At the DFT (r2SCAN) level, monoclinic AgSnF6 (space group P21/c, no. 14) shows a cell volume per atom of 14.1 Å³/atom. In the lab, AgSnF6 (P-1) shows a volume of 14.73 Å³/atom (diffraction).

At the r2SCAN+rVV10 level, wurtz-stannite AgCd2GaS4 shows a cell volume per atom of 23.1 Å³/atom. Experiment gives AgCd2GaS4 (Pmn21) a volume of 23.30 Å³/atom (293 K, diffraction).

At the DFT (r2SCAN) level, rhombohedral MgV2B6 (space group R-3m, no. 166) shows a cell volume per atom of 8.1 Å³/atom.

According to r2SCAN+rVV10, monoclinic KSr2LaTe4 (space group P21/m, no. 11) has a cell volume per atom of 37.7 Å³/atom.

According to r2SCAN+rVV10, MnNi6BeTe (space group Amm2) has a cell volume per atom of 12.7 Å³/atom.

According to DFT (r2SCAN), tetragonal LiTlO2 (space group I-42d, no. 122) has a cell volume per atom of 13.7 Å³/atom.

According to DFT (r2SCAN), triclinic BaSrB2O5 (space group P-1, no. 2) has a cell volume per atom of 15.0 Å³/atom.

According to DFT (r2SCAN), monoclinic Ba2ThZrO6 (space group C2/m, no. 12) has a cell volume per atom of 16.5 Å³/atom.

At the DFT (r2SCAN) level, tetragonal SrLaVO4 (space group I4mm, no. 107) shows a cell volume per atom of 13.4 Å³/atom.

According to DFT (PBEsol), Pa2GeAs2 (space group P4/nmm) has a cell volume per atom of 22.0 Å³/atom.

At the DFT (r2SCAN) level, orthorhombic PtAu7In2 (space group Amm2, no. 38) (non-spin-polarized) shows a cell volume per atom of 17.9 Å³/atom.

According to DFT (r2SCAN), cubic NiZnSi (space group F-43m, no. 216) has a cell volume per atom of 13.7 Å³/atom.

At the r2SCAN+D4 level, orthorhombic Si2SbH7 (space group Pmn21, no. 31) shows a cell volume per atom of 15.2 Å³/atom.

At the DFT (r2SCAN) level, rhombohedral Fe3Ir3Ga2 (space group R-3m, no. 166) shows a cell volume per atom of 13.3 Å³/atom.

At the r2SCAN+rVV10 level, FeCr(BO3)2 (space group R32) shows a cell volume per atom of 8.7 Å³/atom.

At the PBE0 level, monoclinic LuSbF6 (space group Cm, no. 8) shows a cell volume per atom of 13.0 Å³/atom.

According to HSEsol, Cs2AgCuBr6 (space group C2/m) has a cell volume per atom of 31.8 Å³/atom.

At the r2SCAN+rVV10 level, triclinic Fe4Br2Cl13 (space group P1, no. 1) shows a cell volume per atom of 24.8 Å³/atom.

At the r2SCAN+rVV10 level, cubic LiEuF3 (space group Pm-3m, no. 221) shows a cell volume per atom of 11.0 Å³/atom.

According to DFT (r2SCAN), monoclinic Y2Pt3Si (space group P21, no. 4) has a cell volume per atom of 19.3 Å³/atom.

According to DFT (r2SCAN), Zr5Bi3 (space group P63/mcm) has a cell volume per atom of 24.0 Å³/atom.

According to DFT (PBE), tetragonal caesium oxide (space group I422, no. 97) has a cell volume per atom of 31.5 Å³/atom. Measurements on Cs2O (R-3m) find a volume of 33.10 Å³/atom (diffraction).

At the HSE06+D3 level, tetragonal yttrium oxychloride (space group P4/nmm, no. 129) shows a cell volume per atom of 16.2 Å³/atom. In experiments on it, the volume is 16.75 Å³/atom (diffraction).

At the r2SCAN+rVV10 level, LuWN3 (space group R3c) shows a cell volume per atom of 11.9 Å³/atom.